## BeMgO2 (11-20) surface (space group P3m1, trigonal), 9.1 Å film
LDA results
valence band maximum below the vacuum level: 5.7 eV

## HfSiO4 (space group Pmn2_1, orthorhombic)
MACE-MPA-0+D3(BJ) (machine-learned potential) results
volume: 10 A^3/atom
measured: HfSiO4 (I41/amd): volume = 10.73 Å³/atom (diffraction)

## ordered In0.5Ga0.5S0.5Se0.5, nanosheet
PBE0@PBE results
calculated electronic band gap: 3.3 eV

## ordered Ga0.5Al0.5P (space group Pmc2_1, orthorhombic)
PBE results
lattice parameter a: 3.886 Å
cell length b: 6.722 Å
unit-cell edge length c: 6.389 Å
density: 3.157 g cm⁻³
mean nearest-neighbour distance: 2.379 Å
minimum nearest-neighbour distance: 2.377 Å

## ScAlO3 (space group R32), Ge substituting for Al, 1 in 8
r2SCAN results
lattice parameter a: 5.111 Å
unit-cell edge length c: 13.61 Å
⟨d_NN⟩ (dopant site, 6-fold coordination): 2.073 Å
volumetric strain based on volume per atom: 1.644 %

## ordered In0.5Ga0.5P0.5Sb0.5 (11-20) surface (space group R3m, rhombohedral), 4.2 Å film
HSE06+D3(BJ) results
valence band maximum below the vacuum level: 5.5 eV

## ordered Ga0.25Al0.75N (space group R-3m, rhombohedral)
PBE results
volume: 9 A^3/atom

## PtMo3Se8 (space group Pmm2, orthorhombic)
PBE results
remark: doubtful: it includes the strain energy of another functional's geometry
formation energy per atom: -0.4 eV atom⁻¹